With PBEsol, we obtain for ScFeIrRh [F-43m] a bulk modulus K of 198 GPa.
Calculations on a (101)-oriented surface of tetragonal Sn4Au5 [I4/m] (11.3 Å thick layer) with WC yield a work function φ of 4.4 eV.
Calculations on a (001)-oriented surface of orthorhombic GaIrY [Pnma] (3.8 Å thick layer) with PBEsol yield a surface energy γ of 1.4 J/m².
Calculations on a neutral As vacancy in NpAsSe [P4/nmm] (24-atom cell, from the pure elements) with LDA (remark: doubtful: it includes the strain energy of another functional's geometry) yield a formation enthalpy of 1.7 eV.
With BEEF-vdW, we obtain for cubic Mo5W3 [Im-3m] an electronic DOS in a window of about ±0.4 eV centered on the Fermi energy of 0.600 states/eV per atom.
Calculations on tetragonal In2TiHf9 [P4/mmm] with r2SCAN yield a lattice parameter a of 4.411 Å and a cell parameter along the c axis of 13.23 Å.
Calculations on a (110)-oriented surface of orthorhombic Cu2SiSeTe2 [Cmc21] (12.1 Å thick layer) with LDA yield a valence band maximum below the vacuum level of 5.1 eV.
Calculations on a film with its surfaces parallel to the (11-20) planes of PtY2As2 (thickness: approx. 8 Å, indexing: ordered cell, substitution: Ag for outermost Pt) with vdW-DF3-opt2 yield a work function φ of 3.9 eV.
Calculations on a (110)-oriented surface of tetragonal Al3Pt2Ru2Ti [P4mm] (6.5 Å thick layer) with HSE06 yield a calculated E_gap of 0.0 eV.
Calculations on orthorhombic B7N4P3 [Imm2] with PBEsol yield a formation energy of -0.5 eV atom⁻¹.
Calculations on the neutral point defect Vac_S (site 4 of 4) in trigonal Pt4S4Se3Te [P3m1] (36-atom supercell) with HSEsol yield an electronic DOS in a window of about ±0.4 eV centered on the Fermi energy of 0.130 states/eV per atom.
With SevenNet-l3i5 (machine-learned potential), we obtain for monoclinic Zr4Si5Ge3 [Cm] a formation energy of -0.6 eV atom⁻¹.
Calculations on a film with its surfaces parallel to the (100) planes of Sn2InNi2 (~9 Å slab cut parallel to {100} of the tetragonal parent structure, with Si occupying the outermost Sn sites) with HISS+SOC yield an electronic DOS in a window of about ±0.2 eV centered on the Fermi energy of 0.338 states/eV per atom.
With HSE06, we obtain for the point defect Na_Si in CsCl-type ruthenium monosilicide (1/16 substitution) (remark: doubtful) an electronic DOS in a window of about ±0.4 eV centered on the Fermi energy of 0.155 states/eV per atom.
Calculations on a (110)-oriented surface of tetragonal PtLa2N2 [I4/mmm] (10.5 Å thick layer) with PBEsol yield a surface energy γ of 0.8 J/m².
With r2SCAN, we obtain for the point defect Si_Sb (7-fold site) in monoclinic Sn2SrBa2Sb4 [C2/m] (1/16 substitution) a substitution energy of 0.8 eV.
With HISS, we obtain for the neutral point defect Ti_Zn (site 5 of 5) in tetragonal Zn12Ag3Ti [P4/mmm] (32-atom supercell) an electronic DOS in a window of about ±0.4 eV centered on the Fermi energy of 0.285 states/eV per atom.
Calculations on the point defect P_Ge (site 1 of 11) in monoclinic SnGe11 [Pm] (1/44 substitution) with PBEsol (remark: doubtful) yield an electronic DOS in a window of about ±0.4 eV centered on the Fermi energy of 0.115 states/eV per atom.
Calculations on orthorhombic Ga3Ir3TiHf2Ca3 [Imm2] with HSE06 yield a mass per unit volume of 10.47 g cm⁻³, an average nearest-neighbor distance of 2.773 Å, a lattice parameter a of 4.615 Å, a b-axis length of 13.80 Å, a cell parameter along the c axis of 6.527 Å and a mean separation ⟨d⟩ between titanium and its 8 closest neighbors of 2.762 Å.
With PBEsol, we obtain for the neutral point defect Pt_Zn in tetragonal ZnPt2Sc [I4/mmm] (32-atom supercell) an electronic DOS in a window of about ±0.4 eV centered on the Fermi energy of 0.297 states/eV per atom.
With PBEsol, we obtain for monoclinic Zn7MgO8 [C2/m] a calculated largest energy gap near the Fermi level of 1.163 eV and a calculated ε(lowest unoccupied) − ε(highest occupied) of 1.163 eV.
With optB88-vdW, we obtain for Ru4PdSi5 [P4/mmm] a calculated E_gap of 0.0 eV.
With PBEsol, we obtain for PtNi5Al6 [Cmmm] an electronic DOS in a window of about ±0.4 eV centered on the Fermi energy of 0.429 states/eV per atom.
As measured, AgAlO2 (P63/mmc) has a volume of 11.09 Å³/atom (diffraction). With HSE06, we obtain for tetragonal AgAlO2 (silver aluminum oxide) [I-42d] a volume of 13 Å3/atom.